| crystal | symmetry | system | theory | remark | volume [A^3/atom] | observed |
|---|---|---|---|---|---|---|
| Ti3Ni3PtBi4 | Cm | - | r²SCAN | - | 20.4 | - |
| alpha-PbO | P4/nmm | +1% strain applied along the [110] axis | rVV10 | - | 20.8 | unstrained PbO (P4/nmm): volume = 19.64 Å³/atom (2 K, diffraction) |
| orthorhombic Ca<sub>2</sub>CdPSb | Cmc2<sub>1</sub> | +0.5% strain applied along the [100] axis | PET-OMat-S+D3(BJ) (machine-learned potential) | - | 25.9 | - |
| CaN6 | Fddd | -1.2% biaxial strain in the (100) plane | SevenNet-0 (machine-learned potential) | - | 13.5 | - |
| cubic SiSe | F-43m | - | rev-vdW-DF2 | - | 28.6 | - |
| Hf4Nb4Mo | I4/mmm | +2.4% uniaxial strain along [100] | PBEsol | - | 19.0 | - |
| monoclinic Y<sub>6</sub>GeTe<sub>3</sub>Se<sub>2</sub> | C2/m | - | MACE-MPA-0 (machine-learned potential) | - | 27.1 | - |
| TaW4MoN6 | P-6m2 | +1.5% biaxial strain in the (11-20) plane | PBEsol | - | 10.4 | - |
| tetragonal LaAgIn<sub>5</sub> | P4/mmm | - | PET-MAD-S 1.6 (machine-learned potential) | - | 25.6 | - |
| hexagonal Pd<sub>2</sub>Cd | P6<sub>3</sub>/mmc | - | PET-MAD-S 1.6 (machine-learned potential) | - | 16.5 | - |
| Y2Cu2Te | P-6m2 | - | r²SCAN | - | 23.2 | - |
| cubic Ne | Fm-3m | - | r2SCAN+D3(BJ) | doubtful: two programs disagree under rVV10 | 17.3 | - |
| orthorhombic In<sub>3</sub>NbO<sub>7</sub> | C222<sub>1</sub> | - | MACE-MPA-0 (machine-learned potential) | - | 13.1 | - |
| rhombohedral Ba<sub>2</sub>IrAl | R3m | - | HISS | - | 37.2 | - |
| hexagonal FeWP<sub>2</sub> | P-6m2 | - | PBEsol | - | 12.9 | - |
| monoclinic Ba<sub>3</sub>CaLa<sub>2</sub>N<sub>4</sub> | Pm | under 6 GPa | r²SCAN | - | 22.6 | - |
| orthorhombic TaMo<sub>5</sub>W<sub>3</sub> | Imm2 | - | EAM (force field) | - | 16.0 | - |
| monoclinic In<sub>3</sub>Al<sub>3</sub>Se<sub>2</sub>Te<sub>4</sub> | Cm | ε<sub>biax</sub> = +1% in the (001) plane | r2SCAN+D3(BJ) | - | 32.6 | - |
| V3Se2Te4 | P-6m2 | - | rVV10 | - | 25.4 | - |
| triclinic SrCaMg<sub>4</sub>Al<sub>4</sub>N<sub>8</sub> | P1 | ε<sub>biax</sub> = +2.25% in the (001) plane | HSE06 | - | 12.5 | - |
| monoclinic Sn<sub>3</sub>Ge<sub>5</sub>Pb<sub>6</sub> | Cm | - | r²SCAN | - | 33.2 | - |
| Cs5AuAs2 | R-3m | - | HSE06 | - | 40.9 | - |
| monoclinic TiNb<sub>4</sub>N<sub>5</sub> | C2/m | - | r²SCAN | - | 10.5 | - |
| tetragonal Ca<sub>3</sub>AsClBr<sub>2</sub> | P4/mmm | - | r²SCAN | - | 28.9 | - |
| Cr5Ir | P4/mmm | at 8 GPa | MACE-MPA-0 (machine-learned potential) | - | 12.0 | - |
| tetragonal NbAg | P4/mmm | - | AM05 | - | 16.7 | - |
| BC8 Si | - | +1.2% strain applied along the [001] axis | r²SCAN | - | 18.5 | unstrained Si (Ia-3): volume = 18.26 Å³/atom (diffraction) |
| orthorhombic In<sub>5</sub>N<sub>2</sub>Sb<sub>3</sub> | Immm | - | SevenNet-0 (machine-learned potential) | doubtful: the cells may differ in a second way, such as a distortion that only some of them made, so their differences needn't come from the stated change | 23.2 | - |
| monoclinic SnGa<sub>4</sub>S<sub>7</sub> | Pc | - | MACE-MPA-0 (machine-learned potential) | - | 24.7 | volume = 22.91 Å³/atom (293 K, diffraction) |
| trigonal Ru<sub>2</sub>PtCu<sub>4</sub>Al<sub>3</sub> | P3m1 | - | r²SCAN | - | 14.8 | - |
| monoclinic Cu<sub>2</sub>ZrS<sub>3</sub> | Cc | - | PBEsol | - | 19.3 | - |
| rhombohedral In<sub>2</sub>Ga<sub>3</sub>P<sub>4</sub>As | R3m | - | PBEsol | - | 22.7 | - |